Calculated properties

formula	space group	case	theory	remark	result	experiment
MnSb2F12	-	sheet, -0.75% uniaxial strain in its plane, at right angles to a shortest lattice vector	DFT-PBEsol	-	largest spin moment on one atom 4.135 μB; energy relative to the unstrained cell 0.069 meV/atom; uniaxial stress, positive in tension -0.190 N/m	-
ordered In0.5Sc0.5N	P3m1, No. 156	-2% uniaxial strain along [1-100]	rev-vdW-DF2	-	calculated smallest direct gap 1.284 eV	-
Na2TaNbO6	Amm2, No. 38	-	DFT-PBE	-	mean electron effective mass 0.49 m_e	-
TiSn3Se8	P-3m1, No. 164	-	PBE+D3(BJ)	-	formation energy -0.53 eV/atom	-
ordered In0.5Ga0.5As	Aem2, No. 39	-1.5% uniaxial strain along [001], other dimensions held	DFT-PBEsol	-	calculated band gap 0.00 eV	In0.5Ga0.5As (alloy, F-43m): band gap 0.72 eV (polycrystal, 300 K, direct, n = 5e16 to 2.5e18 cm-3, photoconductivity)
HfWO5	I4mm	-	DFT-PBE	-	lattice constant a 5.331 Å; lattice constant c 9.687 Å; density 5.335 g/cm³; mean distance to the nearest neighbour 1.880 Å; shortest distance from O to its first shell of neighbours 1.827 Å; longest distance from O to its first shell of neighbours 2.028 Å	-
LiCrTiO4	Imma	+1.6% biaxial strain in the (010) plane	rigid-ion Morse (force field)	-	volume 10.9 Å³/atom	-
C40 TaGe2	-	-	DFT (LDA)	doubtful: it includes the strain energy of another functional's geometry	formation energy -0.31 eV/atom	-
wurtzite MgTe	P63mc, No. 186	-2% biaxial strain in the (11-20) plane	DFT-PBE	-	energy relative to the unstrained cell 4.265 meV/atom; mean in-plane stress, positive in tension -0.956 GPa	-
Sb2SeTe2	-	freestanding sheet, +0.75% biaxial strain in its plane	DFT-PBEsol	-	mean distance to the nearest neighbour 2.943 Å; height between the outermost atoms 7.169 Å; shortest distance from Se to its first shell of neighbours 2.809 Å; longest distance from Se to its first shell of neighbours 2.809 Å	-
Mg3HgSTe3	P3m1, No. 156	-	DFT-PBEsol	-	formation energy -0.75 eV/atom	-
eskolaite (Cr2O3)	-	-	PET-OMat-S (machine-learned potential)	-	volume 10.3 Å³/atom	volume 9.65 Å³/atom (diffraction)
PdPt2	P-3m1, No. 164	-	DFT-PBE	-	density of states within about 0.2 eV of the Fermi level 1.778 states/eV per atom; mean Fermi velocity 3.573 10⁵ m/s	-
Mn4FeNiB4	C2/m	-	DFT-PBEsol	-	volume 8.5 Å³/atom	-
ordered SnS0.4Se0.6	R-3m, No. 166	-3% uniaxial strain along [100]	DFT-PBE	-	energy relative to the unstrained cell 4.402 meV/atom; uniaxial stress, positive in tension -1.730 GPa	-
SrGa2	P6/mmm, No. 191	+1.6% uniaxial strain along [1-100], other dimensions held	PET-OMAD-S (machine-learned potential)	without LO-TO splitting	highest zone-center phonon frequency 217 cm-1	-
InVCGe	R3m, No. 160	-	PET-OMat-S (machine-learned potential)	without LO-TO splitting	highest zone-center phonon frequency 777 cm-1	-
fluorite-type CoSi2	Fm-3m	-3% uniaxial strain along [111]	PW91	without LO-TO splitting	highest zone-center phonon frequency 355 cm-1	-
WMoS2Se2	Cm, No. 8	-	GW (G0W0 from PBE)	-	calculated smallest direct gap 1.687 eV	WMoS2Se2 (alloy, P63/mmc): optical gap 1.74 eV (nanostructure, UV-Vis absorbance)
HfZrTi2Si8	Cm	-	DFT-PBE	-	lattice constant a 7.234 Å; lattice constant b 7.245 Å; lattice constant c 7.317 Å; density 5.274 g/cm³; mean distance to the nearest neighbour 2.538 Å; β of the conventional cell 104.3 °	-
ordered Hf0.5Ti0.5N	P-6m2, No. 187	-	PET-MAD-S 1.6 (machine-learned potential)	-	elastic constant C44 154.0 GPa; Poisson's ratio (Hill average) 0.183; longitudinal speed of sound in a polycrystal 6.952 km/s; transverse speed of sound in a polycrystal 4.332 km/s; elastic Debye temperature 648.6 K	-
Al4TeSeS2	P3m1, No. 156	-	MACE-MPA-0+D3(BJ) (machine-learned potential)	without LO-TO splitting	highest zone-center phonon frequency 402 cm-1	-
V4FeS8	F-43m, No. 216	-	SevenNet-0 (machine-learned potential)	-	lowest optical phonon at the zone centre (negative if imaginary) 92.75 cm⁻¹	-
KZnP	P63/mmc, No. 194	+1% biaxial strain in the (0001) plane	PET-OMat-S+D3(BJ) (machine-learned potential)	-	lowest optical phonon at the zone centre (negative if imaginary) 61.42 cm⁻¹	-